DFT results

orthorhombic InGa2AlO6 [Pna21] by r2SCAN+rVV10, averaged at 300 K -> avg. mh* 11.12 mₑ
ScHf4Ti4N11 [C2/m], interstitial He by r2SCAN meta-GGA -> He binding energy (one added atom) -0.78 eV, effective volume of one added helium atom 1.8 Å^3, change in the cell's net magnetic moment due to a single helium interstitial 0.00 Bohr magnetons
tetragonal Y2BiO [P4/nmm] by r2SCAN meta-GGA -> bulk modulus K 86 GPa
(210)-oriented cubic HfCo5 surface [F-43m] by r2SCAN meta-GGA -> surface energy per unit area 2.48 J/m^2
cubic ThCu4Ag [F-43m] by r2SCAN meta-GGA -> crystal density 10.47 g cm⁻³, formation energy with respect to competing phases -20 meV/atom, cohesive energy Ec 4.23 eV atom⁻¹, Fermi-level density of states 0.51 per eV per atom
orthorhombic Mg2CoNiIr2 [Ama2] by r2SCAN meta-GGA -> G-modulus 68 GPa, modulus of elasticity 180 GPa
rhombohedral Ba3As14 [R-3m] by r2SCAN meta-GGA -> mean atomic volume 72.7 Å^3/atom; vs observed: Ba3As14 (P21/c): volume = 27.58 Å³/atom (diffraction)
tetragonal Sn2O2I [I4/mmm] by r2SCAN+rVV10 -> G-modulus 31 GPa, modulus of elasticity 79 GPa